Computed values

## La3ScPt4 (P4/mmm)
SevenNet-0 (machine-learned potential) results
lowest optical phonon at the zone centre (negative if imaginary): 19.85 cm⁻¹

## L10 CoPt (P4/mmm)
PBEsol results
volume: 12.9 Å³ per atom
experiment: volume 13.34 Å³/atom (diffraction)

## Sr3Ge2O7 (I4/mmm), -1.5% uniaxial strain along [110]
rigid-ion Morse (force field) results
volume: 12.3 Å³ per atom

## Ne (Fm-3m)
optB86b-vdW results
calculated band gap: 12.08 eV
experiment: Ne (Fm-3m): band gap 21.58 eV (at an unstated temperature, by optical transmission, on a film)